DFT-LDA run on magnesium oxide MgO in No. 186 finished: formation energy = -2.9 eV/atom [observed: MgO (Fm-3m): formation enthalpy -601.6 kJ/mol (298 K, microcrystal)]
DFT (PBEsol) run on α-GaN, keeping the AlN lattice finished: mean distance to the nearest neighbour = 1.894 Å, mean distance from the Ga site to its 4 nearest neighbours = 1.894 Å
DFT (PBE) run on HfO6PbSrTi in No. 25 finished: hole mass (harmonic mean over directions) = 0.540 m_e
DFT (PBE) run on MgCuPCl in Pmm2, at 1.5 GPa finished: density of states within about 0.2 eV of the Fermi level = 0.246 states/eV per atom, mean Fermi velocity = 4.733 10⁵ m/s
DFT (PBE) run on IrRuSi2 in Pmn21, on the lattice of IrNiSi2 finished: density of states within about 0.2 eV of the Fermi level = 0.711 states/eV per atom
revPBE run on Al3AsP2 in No. 156, under biaxial strain of -2.4% in the (0001) plane finished: calculated smallest direct gap = 2.418 eV
MACE-MPA-0 (machine-learned potential) run on HfTiB4 in P6/mmm, +3.6% uniaxial strain along [0001] finished: lowest optical phonon at the zone centre (negative if imaginary) = 181.9 cm⁻¹
MACE-MPA-0 (machine-learned potential) run on GeNi4Si3 in No. 146 finished: volume = 12 Å³/atom
GW (G0W0@PBE) run on wurtzite AlP in P63mc, -1% uniaxial strain along [1-100] finished: calculated band gap = 2.6 eV [observed: unstrained AlP (F-43m): band gap 2.45 eV (300 K, indirect absorption edge)]
PET-OMat-S (machine-learned potential) run on C4GeSn5 in No. 44 (remark: without LO-TO splitting) finished: highest zone-center phonon = 586 cm-1
DFT (PBEsol) run on hafnium zirconium oxide HfZr3O8 in No. 121, +1.5% (110) biaxial strain, out-of-plane dimension fixed finished: energy relative to the unstrained cell = 5.968 meV/atom, mean in-plane stress, positive in tension = 5.489 GPa
GFN1-xTB (tight binding) run on NbS2Se2W, two-dimensional (2D) nanosheet finished: density of states within about 0.2 eV of the Fermi level = 0.702 states/eV per atom
PET-OMat-S (machine-learned potential) run on CNTiV in No. 156 finished: formation energy = -0.8 eV/atom
PET-OMAD-S (machine-learned potential) run on CdGe2MgO6 in No. 31 finished: volume = 10 Å³/atom
rev-vdW-DF2 run on ReS3SeTi in No. 156, pressurized to 1.5 GPa finished: density of states within about 0.2 eV of the Fermi level = 0.678 states/eV per atom
r2SCAN meta-GGA run on L12 Fe3Ni (remark: doubtful) finished: mean Fermi velocity = 3.086 10⁵ m/s